Calculated properties

r²SCAN gives Cs5Sb3Sr2 [I4/mmm] a calculated smallest direct gap of 0.707 eV. HSE06@PBE gives a sheet of PtO2 [P63mc] (1 layer) a calculated smallest direct gap of 3.714 eV. HSE06@PBE predicts that a sheet of Sn3GeSe8 [P2/m] (1 layer) has a calculated smallest direct gap of 1.195 eV. PBE0@PBE predicts that the (0 0 1) face of scheelite-type IKO4 (6.5-Å-thick slab) has a calculated smallest direct gap of 5.492 eV. vdW-DF predicts that a sheet of LaOBiS2 [P4/nmm] (2 layers) has a calculated smallest direct gap of 0.699 eV. In experiments on bulk LaOBiS2 (tetragonal layered, CeOBiS2 type, P4/nmm), the band gap is 1.0 eV (powder, diffuse reflectance). HSE06@PBE gives a nanosheet of MoSeTe [Pmma] (layer number N = 1) a calculated smallest direct gap of 1.757 eV. r²SCAN gives LaLuS3 [P21/m] a calculated smallest direct gap of 2.253 eV. LDA (VWN) gives the (110) surface of MgO [Fm-3m] (10.5 Å film) a calculated smallest direct gap of 2.034 eV. Measurements on bulk MgO (Fm-3m) find a band gap of 7.7 eV (approximate). HSE06@PBE predicts that the (1 0 0) face of o-HfO2 [Pca21] (10.4-Å-thick slab) has a calculated smallest direct gap of 5.940 eV. Measurements on bulk HfO2 (phase not stated) find a smallest direct gap of 5.9 eV. HSE06@PBE predicts that the (1 1 0) face of ordered Si0.5Sn0.5 [F-43m] (hydrogen-terminated film, 6.4 Å thick) has a calculated smallest direct gap of 2.098 eV. PBE0@PBE predicts that a nanosheet of ordered Hf0.75Zr0.25S2 [P-3m1] (layer number N = 1) has a calculated smallest direct gap of 2.778 eV. PBE predicts that the (0 0 1) face of orthorhombic NaO3Ta [Pnma] (5.5-Å-thick slab) has a calculated smallest direct gap of 3.511 eV. In the lab, bulk NaO3Ta (orthorhombic perovskite, Pnma) shows a band gap of 4.0 eV.